{"compound": "tetragonal yttrium niobate", "space_group": "I4_1/a", "system": "at 4 gigapascals", "method": "HSE06", "mean atomic volume [A^3/atom]": 12.0, "experiment": "YNbO4 (C2/c) at ambient pressure: volume = 12.22 Å³/atom (diffraction)"}
{"compound": "Sr2Pt3AuGa4", "space_group": "P-4m2", "system": "+2% biaxial strain in the (001) plane", "method": "PBEsol", "density of states within about 0.2 eV of the Fermi energy [states/eV per atom]": 0.484, "strain-induced change in total energy [meV per atom]": 2.400, "average in-plane stress (tensile positive) [GPa]": 0.999}
{"compound": "InCdPt10", "space_group": "Cmmm", "system": "+1.6% equibiaxial strain in (001), other strain components zero", "method": "PBEsol", "computed band gap [eV]": 0.00}
{"compound": "AgHgCdSiS4", "space_group": "I-4", "method": "MACE-MPA-0 (machine-learned potential)", "remark": "doubtful: it relaxed to a cell whose proportions differ from the given one's by over 8%", "elastic stiffness constant C44 [GPa]": 1.66, "νH": 0.441, "polycrystalline longitudinal sound velocity [km s⁻¹]": 2.868, "polycrystalline shear wave velocity [km s⁻¹]": 0.931, "elastic Debye temperature θD [K]": 108.8}
{"compound": "Pd5NiC2", "space_group": "C2", "method": "HSE03", "computed band gap [eV]": 0.00}
{"compound": "Al3InN2P2", "space_group": "P3m1", "method": "LDA", "density of states within about 0.2 eV of the Fermi energy [states/eV per atom]": 0.079}
{"compound": "xenon (Xe)", "space_group": "P6_3/mmc", "system": "at 3 gigapascals", "method": "HSEsol", "electron band mass [m_e]": 0.31}
{"compound": "K3CsS2", "space_group": "P-4m2", "system": "with the lattice vectors of CsRb3S2", "method": "PBEsol", "avg. NN distance rNN [Å]": 3.347, "mean K-site bond distance (CN = 4) [Å]": 3.347}